MACE-MPA-0 (machine-learned potential) predicts that AuAgCd₂ (space group Pmm2) has a volume of 19 Å³ per atom. In experiments on AuAgCd2 (Fm-3m), the volume is 18.35 Å³/atom (diffraction).
PET-OMat-S (machine-learned potential) gives yttrium platinum antimonide (space group F4̄3m) a lowest optical phonon at the zone centre (negative if imaginary) of 122.2 cm⁻¹.
GGA-PBE gives cadmium(II) sulfide (space group P6₃mc) (lattice fixed to that of CdSe) (remark: without LO-TO splitting) a top optical phonon of 232 cm⁻¹. As measured, CdS (F-43m) has a highest zone-centre phonon of 246 cm⁻¹ (film, 4.1 nm, 100 K, in situ resonant Raman).
revPBE predicts that tantalum metal (space group Fm3̄m) (remark: doubtful: the cell is unstable against strain in DFT) has an elastic constant C11 of 119.3 GPa, an elastic constant C12 of 220.8 GPa and an elastic constant C44 of 68.58 GPa.